Compound & Symmetry & System & Method & Remark & Result & measured \\
\hline
orthorhombic beryllium magnesium oxide (Be3MgO4) & Amm2, No. 38 & - & HSEsol & - & calculated smallest direct gap 6.843 eV & - \\
trigonal vanadium tin sulfide (VSnS4) & P3m1, No. 156 & +0.5% biaxial strain in the (0001) plane & PBE+D3(BJ) & - & V/N 20 Å^3/atom & - \\
rhombohedral calcium aluminum hafnium oxide (CaAl2HfO6) & R32, No. 155 & at 10 GPa & HSE06@PBE & - & calculated smallest direct gap 5.995 eV & - \\
Fe6GeAs & R-3m & - & DFT-PBEsol & - & mass density 8.993 g/cm3; mean nearest-neighbour (NN) spacing 2.417 Å; lattice parameter a 3.980 Å; c 19.49 Å; mean radius of the first coordination shell around the iron site 2.558 Å & - \\
orthorhombic Co-Rh compound Co5Rh & Pmm2, No. 25 & - & DFT (LDA) & - & net spin moment 1.4 μB per atom & - \\
tetragonal manganese nickel fluoride (MnNiF4) & P-4m2, No. 115 & - & PBE+U & - & V/N 12 Å^3/atom & - \\
Ba3ZrHf2O9 & P4/mmm & -0.5% biaxial strain in the (001) plane & DFT-PBE & doubtful & hole effective mass m_h* harmonically averaged over directions 1.181 m_0 & - \\
cubic perovskite TiSrO3 & - & +2% uniaxial strain along [110], other dimensions held & DFT-HSE06 & - & calculated smallest direct gap 3.592 eV & unstrained TiSrO3 (cubic perovskite, Pm-3m): smallest direct gap = 3.75 eV \\
orthorhombic ordered Cd0.5Zn0.5Sn2O5 & Amm2, No. 38 & +2% biaxial strain in the (010) plane, other dimensions held & DFT (LDA) & - & energy difference ΔE with respect to the unstrained lattice 11.43 meV per atom; avg. in-plane stress (+ = tension) 6.622 GPa & - \\
orthorhombic ordered SrHf0.5Ti0.5O3 & Pmm2, No. 25 & -3% biaxial strain in the (001) plane & MACE-MPA-0 (machine-learned potential) & - & energy difference ΔE with respect to the unstrained lattice 22.54 meV per atom; avg. in-plane stress (+ = tension) -7.659 GPa & - \\
NaCl & P63/mmc & started as wurtzite & DFT-r2SCAN & doubtful: it includes the strain energy of another functional's geometry & E − E_rocksalt 58.92 meV per atom & - \\
atokite (Pd3Sn) & - & - & BLYP & - & polycrystalline longitudinal sound velocity 3.969 km s⁻¹; isotropic aggregate V_S 1.924 km s⁻¹; θ_D from the mean sound velocity 246.6 K & - \\
hexagonal SiO2 & P6222, No. 180 & - & SevenNet-0 (machine-learned potential) & - & total energy with respect to the C2 structure -27.71 meV per atom & - \\
orthorhombic tantalum molybdenum carbide (Ta3Mo2C5) & Immm, No. 71 & +2% biaxial strain in the (100) plane & DFT-PBE & - & lattice parameter a 3.086 Å; b-axis lattice constant 4.526 Å; c 16.05 Å; mass density 11.78 g/cm3; mean nearest-neighbour (NN) spacing 2.220 Å; shortest bond length from Ta to its first coordination sphere 2.214 Å & - \\
tetragonal cobalt palladium germanide (CoPdGe) & P4/nmm, No. 129 & - & DFT-r2SCAN & - & V/N 14 Å^3/atom & - \\
monoclinic aluminum indium gallium arsenide (AlInGa4As6) & Cm, No. 8 & +3.6% biaxial strain in the (001) plane & MACE-MPA-0 (machine-learned potential) & without LO-TO splitting & highest-frequency Γ mode without LO–TO splitting 314 cm^-1 & - \\
rhombohedral Gd-Ag-Cu compound GdAgCu5 & R-3m, No. 166 & - & PBE+U & - & formation enthalpy -0.1 eV per atom & - \\
Na2Hg & I4/mcm & - & DFT-PBE & - & V/N 31 Å^3/atom & - \\
cubic TiSiO4 & F-43m, No. 216 & - & PBE0 & - & calculated smallest direct gap 6.667 eV & - \\
monoclinic indium gallium aluminum antimonide (In3Ga2AlSb6) & Cm, No. 8 & - & DFT (LDA) & - & V/N 31 Å^3/atom & - \\
orthorhombic MgSiN2 & Pna21, No. 33 & - & DFT (LDA) & - & lattice parameter a 5.246 Å; b-axis lattice constant 6.421 Å; c 4.960 Å; mass density 3.197 g/cm3; mean nearest-neighbour (NN) spacing 1.816 Å & a = 5.271, b = 6.469, c = 4.984 Å (10 K, time-of-flight neutron powder diffraction, on the paper's own axes), density = 3140 kg/m³ (ceramic, 300 K) \\
orthorhombic perovskite TiBaO3 & - & +1% biaxial strain in the (001) plane & DFT-PBE & without LO-TO splitting & highest-frequency Γ mode without LO–TO splitting 546 cm^-1 & unstrained TiBaO3 (Amm2): highest zone-centre phonon = 532 cm⁻¹ (Raman scattering) \\
trigonal Lu2Ge2O5 & P-3m1, No. 164 & - & rev-vdW-DF2 & - & formation enthalpy -2.4 eV per atom & - \\
trigonal Cd6S5Se & P3m1, No. 156 & - & PET-MAD-S 1.6 (machine-learned potential) & - & bulk modulus B_0 59 GPa & - \\